DFT results

tetragonal CoPtAl₂ in P4/mmm, +2% (001) biaxial strain; RPBE; N(E) within ~0.2 eV of EF: 0.341 states/eV per atom; mean magnitude of the group velocity on the Fermi surface: 6.598 10⁵ m/s; spin polarization near the Fermi level: 31.10 %; maximum local spin moment: 0.761 μ_B
hexagonal VCrS₄ in P6̄m2; rVV10; N(E) within ~0.2 eV of EF: 0.273 states/eV per atom; spin polarization near the Fermi level: -34.99 %; maximum local spin moment: 0.681 μ_B
orthorhombic Ti₂SiGe in Immm; vdW-DF-cx; N(E) within ~0.2 eV of EF: 0.619 states/eV per atom; mean magnitude of the group velocity on the Fermi surface: 3.420 10⁵ m/s
orthorhombic ZrTiNbN₃ in Imm2, -2.4% biaxial strain parallel to (001), zero out-of-plane strain; GGA-PBEsol; N(E) within ~0.2 eV of EF: 0.365 states/eV per atom; E_strain: 28.71 meV per atom; half-trace of the in-plane stress tensor (compression negative): -18.88 GPa
Hf2ZrTiN4 in R3m, +1% uniaxial strain along [11-20]; GGA-PBEsol; N(E) within ~0.2 eV of EF: 0.316 states/eV per atom; E_strain: 1.244 meV per atom; uniaxial stress (tension positive): 3.727 GPa
orthorhombic Ca₂SnSb in Amm2, +0.8% (010) biaxial strain; DFT-LDA; N(E) within ~0.2 eV of EF: 0.567 states/eV per atom; mean magnitude of the group velocity on the Fermi surface: 4.861 10⁵ m/s; half-trace of the in-plane stress tensor (compression negative): 0.668 GPa
RuCoTiSi6 in Imm2; r2SCAN meta-GGA; N(E) within ~0.2 eV of EF: 0.207 states/eV per atom
Hf2VCN2 in Immm, +1.2% biaxial strain in the (001) plane; GGA-PBE (remark: doubtful); N(E) within ~0.2 eV of EF: 0.478 states/eV per atom; E_strain: 5.421 meV per atom; half-trace of the in-plane stress tensor (compression negative): 6.555 GPa
orthorhombic Pb₄C₃Ge in Amm2; GGA-PBEsol; N(E) within ~0.2 eV of EF: 0.194 states/eV per atom
rhombohedral LiGeSi in R3m; PBE+D3; N(E) within ~0.2 eV of EF: 0.286 states/eV per atom; mean magnitude of the group velocity on the Fermi surface: 7.703 10⁵ m/s
cubic Cd₃ZnN in Pm3̄m; BLYP; N(E) within ~0.2 eV of EF: 0.536 states/eV per atom
cubic MgCu₃O₄ in P4̄3m, pressurized to 12 GPa; GGA-PBEsol; N(E) within ~0.2 eV of EF: 1.057 states/eV per atom; maximum local spin moment: 0.002 μ_B
Li2TaNbS6 in P4/m, at 6 GPa; GGA-PBE; N(E) within ~0.2 eV of EF: 0.196 states/eV per atom
hexagonal Th₂AlAu₃ in P6̄m2; r2SCAN meta-GGA; N(E) within ~0.2 eV of EF: 0.814 states/eV per atom
orthorhombic In₄NSb₃ in Amm2; DFT-LDA; N(E) within ~0.2 eV of EF: 0.300 states/eV per atom
orthorhombic WCrSi₄ in Cmmm, -0.8% (001) biaxial strain; WC; N(E) within ~0.2 eV of EF: 0.105 states/eV per atom
PbHfNP, ultrathin sheet; DFT-LDA; N(E) within ~0.2 eV of EF: 0.340 states/eV per atom
orthorhombic TaWMoAs₃ in Amm2, with the lattice vectors of TaWMoP₃; r2SCAN meta-GGA; N(E) within ~0.2 eV of EF: 0.417 states/eV per atom
rutile IrO₂, -1% (110) biaxial strain; GGA-PBEsol; N(E) within ~0.2 eV of EF: 0.473 states/eV per atom; E_strain: 5.368 meV per atom; half-trace of the in-plane stress tensor (compression negative): -7.829 GPa
hexagonal ZrS₂ in P6₃/mmc; DFT-LDA (remark: doubtful); N(E) within ~0.2 eV of EF: 0.256 states/eV per atom
Mg3Bi in Pm-3m, on the lattice of Mg3Sb; rSCAN; N(E) within ~0.2 eV of EF: 0.356 states/eV per atom
tetragonal GaGeSbTe₄ in I4̄m2, with the lattice vectors of ScGeSbTe₄; GGA-PBEsol; N(E) within ~0.2 eV of EF: 0.511 states/eV per atom
hexagonal MoWP₂Cl₂ in P6̄m2; PBE+D3(BJ); N(E) within ~0.2 eV of EF: 0.741 states/eV per atom
rhombohedral MgCuPI in R3m; PBE+D3(BJ); N(E) within ~0.2 eV of EF: 0.656 states/eV per atom; mean magnitude of the group velocity on the Fermi surface: 3.183 10⁵ m/s; spin polarization near the Fermi level: -25.30 %; maximum local spin moment: 0.067 μ_B
CuIn2 in Fm-3m; r2SCAN meta-GGA; N(E) within ~0.2 eV of EF: 0.324 states/eV per atom; mean magnitude of the group velocity on the Fermi surface: 13.15 10⁵ m/s
rhombohedral InGaNSb in R3m, +1% (0001) biaxial strain; GGA-PBEsol; N(E) within ~0.2 eV of EF: 0.194 states/eV per atom; half-trace of the in-plane stress tensor (compression negative): 1.328 GPa
tetragonal Fe₆GeSi in P4/mmm; DFT-LDA; N(E) within ~0.2 eV of EF: 1.056 states/eV per atom; spin polarization near the Fermi level: -52.80 %; maximum local spin moment: 2.050 μ_B
CoPt2Ni2Si4 in P3m1, +1% uniaxial strain along [0001]; GGA-PBE; N(E) within ~0.2 eV of EF: 0.492 states/eV per atom; E_strain: 0.540 meV per atom; uniaxial stress (tension positive): 1.176 GPa
L10 CoPt; GGA-PBEsol; N(E) within ~0.2 eV of EF: 1.106 states/eV per atom; mean magnitude of the group velocity on the Fermi surface: 3.952 10⁵ m/s; spin polarization near the Fermi level: -61.50 %; maximum local spin moment: 1.827 μ_B; vs experimental value: ordered moment 1.7 μB (for Co, on a powder)
cubic TiGe₃ in Pm3̄n; GGA-PBE; N(E) within ~0.2 eV of EF: 1.060 states/eV per atom; spin polarization near the Fermi level: 13.87 %; maximum local spin moment: 0.223 μ_B
tetragonal WRuN in P4/nmm, uniaxial strain ε = +1.2% along [100]; DFT-LDA; N(E) within ~0.2 eV of EF: 0.709 states/eV per atom
orthorhombic TaRuIrCo in Pmmm, uniaxial strain ε = -0.8% along [100]; DFT-LDA; N(E) within ~0.2 eV of EF: 0.867 states/eV per atom; mean magnitude of the group velocity on the Fermi surface: 3.954 10⁵ m/s; E_strain: 0.686 meV per atom; uniaxial stress (tension positive): -2.019 GPa